How well do first-principles methods describe filled skutterudite YFe4P12?

Lattice constant a
- expt.: 7.791 Å (filled skutterudite)
- calculated, r²SCAN: 7.757 Å

Bulk modulus
- expt.: 144 GPa (synchrotron powder XRD in diamond anvil cell to 10 GPa)
- calculated, HSE06: 171.4 GPa
- calculated, PBEsol: 175.1 GPa
- calculated, MACE-MPA-0 (machine-learned potential): 177.9 GPa
- calculated, r²SCAN: 166 GPa

Band gap
- expt.: 0 eV (filled skutterudite, a metal, no gap)
- calculated, r²SCAN: 0.00 eV